DFT results

[DFT (PBE)] PTO (space group Amm2): cell volume per atom = 13.0 A^3/atom; vs experiment: PbTiO3 (P4mm): volume = 12.62 Å³/atom (298 K, diffraction)
[HSE06 hybrid DFT] gallium(III) phosphide (space group I-4m2): calculated band gap = 0.00 eV; vs experiment: GaP (F-43m): band gap = 2.27 eV
[PET-OMAD-S+D3(BJ) (machine-learned potential)] Ruddlesden-Popper ZrBa2O4, uniaxial strain ∥ [110]: -1.5%: cell volume per atom = 16.2 A^3/atom; vs experiment: unstrained ZrBa2O4 (I4/mmm): volume = 17.16 Å³/atom (diffraction)
[PBE+D3(BJ)] Se3Cl2 (space group P21/c): cell volume per atom = 25.8 A^3/atom
[rVV10] ordered In0.5Ga0.5As0.5Sb0.5 (space group Cm): formation energy per atom = -0.13 eV/atom
[DFT (PBE)] iron mononitride (space group P63/mmc): average DOS within approximately ±0.2 eV of the Fermi level = 0.551 states/eV per atom, mean Fermi speed = 3.756 10⁵ m/s, near-EF spin polarization = -37.08 %, largest local spin magnetic moment μ_spin = 1.576 Bohr magnetons
[MACE-MPA-0 (machine-learned potential)] PdNi3Si4 (space group Pm): cell volume per atom = 12.8 A^3/atom
[DFT (PBEsol)] ordered W0.5Mo0.5N (space group P-3m1), under biaxial strain of -1% in the (10-10) plane: average DOS within approximately ±0.2 eV of the Fermi level = 0.421 states/eV per atom, mean Fermi speed = 7.553 10⁵ m/s, elastic strain energy = 4.934 meV atom⁻¹, average in-plane stress (σxx + σyy)/2 (tensile > 0) = -7.830 GPa
[r2SCAN+rVV10] wurtzite InSb (space group P63mc): cell volume per atom = 34.8 A^3/atom; vs experiment: InSb (F-43m): volume = 34.12 Å³/atom (diffraction)
[DFT (PBE)] Cu3Co7 (space group P3m1), in the Co7Pd3 lattice: magnetic moment per atom = 1.18 μ_B/atom
[SevenNet-l3i5 (machine-learned potential)] Sn2Ag2Ni3Au (space group Pmm2): formation energy per atom = -0.06 eV/atom
[HSE06@PBE] ordered Ba0.5Sr0.5HfO3 (space group P4/mmm), under biaxial strain of +0.75% in the (001) plane: calculated minimum direct band gap = 5.664 eV
[PET-OMat-S (machine-learned potential)] PtNi3Ge4 (space group Pm): Voigt–Reuss–Hill shear modulus = 47.45 GPa, Young's modulus E in the Hill approximation = 127.1 GPa
[PET-OMAD-S (machine-learned potential)] NbTiSiGe (space group Pmmm): formation energy per atom = -0.45 eV/atom
[DFT (PBE)] TaSTe (space group F-43m), on the lattice of ReSTe (remark: doubtful: the average over energy may be far from the value at the Fermi level itself, and can even change the other way): average DOS within approximately ±0.4 eV of the Fermi level = 0.655 states/eV per atom
[PET-OMat-S (machine-learned potential)] Ir2PtNiSi4 (space group Amm2), -2.4% biaxial strain in the (010) plane: cell volume per atom = 13.5 A^3/atom